crystal  symmetry  experimental value  method  result
wurtzite cadmium(II) selenide  P6₃mc, No. 186  shear modulus 15.3 GPa, Young's modulus 50 GPa, C11 74 GPa (hexagonal, class 6mm), C12 46.09 GPa (single crystal, 300 K), C13 39.4 GPa, C33 83.6 GPa (hexagonal)  SevenNet-l3i5 (machine-learned potential)  shear modulus (Hill average) 13.20 GPa; Young's modulus (Hill average) 36.06 GPa; elastic constant C11 62.81 GPa; elastic constant C12 38.53 GPa; elastic constant C13 31.81 GPa; elastic constant C33 72.72 GPa
WZ gallium(III) arsenide  -  GaAs (F-43m): shear modulus 47 GPa (polycrystal, 298 K), Young's modulus 116 GPa  GFN1-xTB (tight binding)  shear modulus (Hill average) 29.52 GPa; Young's modulus (Hill average) 75.09 GPa; elastic constant C11 97.97 GPa; elastic constant C12 37.30 GPa; elastic constant C13 26.56 GPa; elastic constant C33 117.0 GPa
cubic trilithium bismuthide  -  -  GGA-PBEsol  shear modulus (Hill average) 23.36 GPa; Young's modulus (Hill average) 55.64 GPa; elastic constant C11 41.83 GPa; elastic constant C12 24.05 GPa; elastic constant C44 43.59 GPa
Sn₂Ag₃Ni₃  Pm, No. 6  -  PET-OMat-S (machine-learned potential)  shear modulus (Hill average) 28.63 GPa; Young's modulus (Hill average) 78.35 GPa
tetragonal thallium monoselenide  -  -  GGA-PBE  shear modulus (Hill average) 8.96 GPa; Young's modulus (Hill average) 23.60 GPa; elastic constant C11 31.95 GPa; elastic constant C12 14.72 GPa; elastic constant C13 11.41 GPa
PbSi₄C₅  R3m, No. 160  -  GGA-PBE  shear modulus (Hill average) 136.0 GPa; Young's modulus (Hill average) 324.6 GPa; elastic constant C11 380.2 GPa; elastic constant C12 88.10 GPa; elastic constant C13 51.44 GPa
SnZnLi₂S₄  Pmn2₁, No. 31  -  MACE-MPA-0 (machine-learned potential)  shear modulus (Hill average) 19.21 GPa; Young's modulus (Hill average) 49.61 GPa; energy relative to the I-4 structure 4.62 meV/atom; Poisson's ratio (Hill average) 0.291; longitudinal speed of sound in a polycrystal 4.594 km/s; transverse speed of sound in a polycrystal 2.493 km/s
Co₃IrSi₄  R3, No. 146  -  GGA-PBE  shear modulus (Hill average) 96.62 GPa; Young's modulus (Hill average) 253.7 GPa; elastic constant C11 348.1 GPa; elastic constant C12 159.9 GPa; elastic constant C13 156.3 GPa; elastic constant C33 391.7 GPa
cubic germanium(II) sulfide  Fm3̄m, No. 225  -  PET-OMAD-S (machine-learned potential)  shear modulus (Hill average) 36.77 GPa; Young's modulus (Hill average) 93.81 GPa; elastic constant C11 180.8 GPa; elastic constant C12 14.10 GPa; elastic constant C44 19.72 GPa
TlCa₂Li  Fm3̄m, No. 225  -  MACE-MPA-0 (machine-learned potential)  shear modulus (Hill average) 17.71 GPa; Young's modulus (Hill average) 42.45 GPa; elastic constant C11 37.81 GPa; elastic constant C12 16.31 GPa; elastic constant C44 24.73 GPa; Poisson's ratio (Hill average) 0.199
pyrochlore lutetium hafnate  Fd3̄m, No. 227  -  SevenNet-0 (machine-learned potential)  shear modulus (Hill average) 94.43 GPa; Young's modulus (Hill average) 241.2 GPa; elastic constant C11 333.2 GPa; elastic constant C12 104.2 GPa; elastic constant C44 83.00 GPa; Poisson's ratio (Hill average) 0.277
Ga7AlBi8  P-4m2  -  PET-OMat-S (machine-learned potential)  shear modulus (Hill average) 18.84 GPa; Young's modulus (Hill average) 48.10 GPa; elastic constant C11 65.32 GPa; elastic constant C12 15.33 GPa; elastic constant C13 27.26 GPa; elastic constant C33 52.52 GPa